Computed values

With RPBE+D3, we obtain for Cd₂Au₂O₅ (space group P3̄m1) an electronic density of states near the Fermi level (within about 0.2 eV) of 0.569 states/eV per atom.
Calculations on B1 AgF with r2SCAN+D4 (remark: doubtful) yield an electronic density of states near the Fermi level (within about 0.2 eV) of 0.089 states/eV per atom.
With LAK, we obtain for NaBiNb₂O₆ (space group Fm3̄m) an electronic density of states near the Fermi level (within about 0.2 eV) of 0.354 states/eV per atom.
Calculations on C15 ScIr₂ (space group Fd3̄m) with PBE yield an electronic density of states near the Fermi level (within about 0.2 eV) of 0.673 states/eV per atom.
Calculations on HfMoN₂ (space group P6̄m2) (biaxially strained by +1% in the (112̄0) plane) with optB88-vdW yield an electronic density of states near the Fermi level (within about 0.2 eV) of 0.650 states/eV per atom, an E_strained − E_unstrained of 3.552 meV atom⁻¹ and a mean in-plane stress (negative in compression) of 5.046 GPa.
With SCAN, we obtain for Mo₃Ni (space group Pm3̄m) an electronic density of states near the Fermi level (within about 0.2 eV) of 0.774 states/eV per atom and an avg. Fermi velocity vF of 5.378 10⁵ m/s.
Calculations on BaFe₂S₄ (space group I4/m) with LDA (remark: doubtful: the average over energy may be far from the value at the Fermi level itself, and can even change the other way) yield an electronic density of states near the Fermi level (within about 0.2 eV) of 0.608 states/eV per atom.
Calculations on Cu3Au-type LiAu₃ with PBEsol (remark: doubtful) yield an electronic density of states near the Fermi level (within about 0.2 eV) of 0.305 states/eV per atom and an avg. Fermi velocity vF of 7.324 10⁵ m/s.
With LDA, we obtain for TiMoS2Te2 (space group P3m1) an electronic density of states near the Fermi level (within about 0.2 eV) of 0.456 states/eV per atom.
Calculations on CoCuGaSb (space group Pmc21) with PBEsol yield an electronic density of states near the Fermi level (within about 0.2 eV) of 0.336 states/eV per atom.
Calculations on CeB6 (space group Pm-3m) with LDA (remark: doubtful) yield an electronic density of states near the Fermi level (within about 0.2 eV) of 0.766 states/eV per atom and a DOS spin polarization near EF of 61.14 %.
With PBE+D3, we obtain for Zn₃BiPAs₂ (space group P6̄m2) an electronic density of states near the Fermi level (within about 0.2 eV) of 0.149 states/eV per atom.
With revPBE, we obtain for TiTaNb2Ru4 (space group Amm2) an electronic density of states near the Fermi level (within about 0.2 eV) of 0.945 states/eV per atom.
Calculations on AlB2-type ScB2 (space group P6/mmm) (-1.5% uniaxial strain along [1-100]) with PBE yield an electronic density of states near the Fermi level (within about 0.2 eV) of 0.305 states/eV per atom, an avg. Fermi velocity vF of 6.053 10⁵ m/s, an E_strained − E_unstrained of 3.651 meV atom⁻¹ and a longitudinal stress in uniaxial tension (+) or compression (−) of -7.713 GPa.
In the lab, TiAl3 (tI8, I4/mmm) shows a shear modulus of 93 GPa (polycrystal, average of single-crystal constants). In the lab, TiAl3 (I4/mmm) shows a Young's modulus of 215 GPa and a Poisson's ratio of 0.16 (single crystal). Calculations on L12 TiAl₃ with PBE yield an electronic density of states near the Fermi level (within about 0.2 eV) of 0.589 states/eV per atom, a Hill-averaged shear modulus GH of 69.76 GPa, a polycrystalline Young's modulus (Hill) of 171.9 GPa, an energy relative to the I4/mmm phase of 28.25 meV atom⁻¹, a Poisson's ratio (Voigt–Reuss–Hill average) of 0.232 and an isotropic aggregate VP of 7.674 km/s.
With PBEsol, we obtain for TiVGe₂Si₂ (space group C2) (applied [010]–[100] shear of +1.2%) an electronic density of states near the Fermi level (within about 0.2 eV) of 0.356 states/eV per atom, an E_strained − E_unstrained of 0.709 meV atom⁻¹ and a stress in shear of 1.363 GPa.
Calculations on CoSi (space group Pnma) with PBEsol yield an electronic density of states near the Fermi level (within about 0.2 eV) of 0.554 states/eV per atom, a DOS spin polarization near EF of -10.74 % and a max. atomic spin moment ms of 0.186 μ_B.
Calculations on Pt₃Cd₃In₂ (space group Pmm2) with LDA yield an electronic density of states near the Fermi level (within about 0.2 eV) of 0.353 states/eV per atom.
With PBEsol+D3(BJ), we obtain for Hg₂BiBr (space group R3̄m) an electronic density of states near the Fermi level (within about 0.2 eV) of 0.461 states/eV per atom and an avg. Fermi velocity vF of 5.867 10⁵ m/s.
Calculations on Ti₂CS₂ (space group I4/mmm) (biaxially strained by +1% in the (001) plane) with LDA (VWN) (remark: doubtful) yield an electronic density of states near the Fermi level (within about 0.2 eV) of 0.301 states/eV per atom.
With rVV10, we obtain for RuIr₅ (space group C2/m) (uniaxial ε_[001] = -3.6%, ε⊥ = 0) an electronic density of states near the Fermi level (within about 0.2 eV) of 0.804 states/eV per atom.
Calculations on ThCo₂Ge₂ (space group P4/nmm) (spin-restricted) with LDA yield an electronic density of states near the Fermi level (within about 0.2 eV) of 0.915 states/eV per atom and a relative energy (reference: run with ferromagnetic initial moments) of 0.03 meV per Co atom.
Calculations on Rh₂NiCu (space group Cm) (under uniaxial strain of -0.75% in the [100] direction) with r²SCAN yield an electronic density of states near the Fermi level (within about 0.2 eV) of 1.325 states/eV per atom and an avg. Fermi velocity vF of 2.168 10⁵ m/s.
With rSCAN, we obtain for PdNi3Al4 (space group P4/mmm) an electronic density of states near the Fermi level (within about 0.2 eV) of 0.373 states/eV per atom.
With PBE, we obtain for GaAlNSb (space group Pmc2₁) (remark: doubtful) an electronic density of states near the Fermi level (within about 0.2 eV) of 0.369 states/eV per atom.
Calculations on W₃GeSi₅ (space group Fmm2) (P = 12 GPa) with LDA yield an electronic density of states near the Fermi level (within about 0.2 eV) of 0.085 states/eV per atom.
Calculations on fluorite HfH₂ with PBEsol yield an electronic density of states near the Fermi level (within about 0.2 eV) of 0.401 states/eV per atom and an avg. Fermi velocity vF of 2.859 10⁵ m/s.
When CoAl (Pm-3m) is measured, the Young's modulus is 300 GPa (B2, 250 K). With PBEsol, we obtain for β-CoAl an electronic density of states near the Fermi level (within about 0.2 eV) of 0.406 states/eV per atom, a Hill-averaged shear modulus GH of 118.9 GPa, a polycrystalline Young's modulus (Hill) of 296.3 GPa, a C11 of 303.8 GPa, a C12 of 139.6 GPa and a C44 of 152.4 GPa.
Calculations on Nb₂CSi (space group R3̄m) (P = 10 GPa) with optB86b-vdW yield an electronic density of states near the Fermi level (within about 0.2 eV) of 0.657 states/eV per atom and an avg. Fermi velocity vF of 4.698 10⁵ m/s.
With PBE, we obtain for SnMgTe₂ (space group R3̄m) (P = 3 GPa) (remark: doubtful) an electronic density of states near the Fermi level (within about 0.2 eV) of 0.067 states/eV per atom.
With r²SCAN, we obtain for CuIn (space group R3̄m) an electronic density of states near the Fermi level (within about 0.2 eV) of 0.353 states/eV per atom and an avg. Fermi velocity vF of 12.32 10⁵ m/s.
Calculations on CSi₂ (space group C2/m) with MS2 yield an electronic density of states near the Fermi level (within about 0.2 eV) of 0.176 states/eV per atom.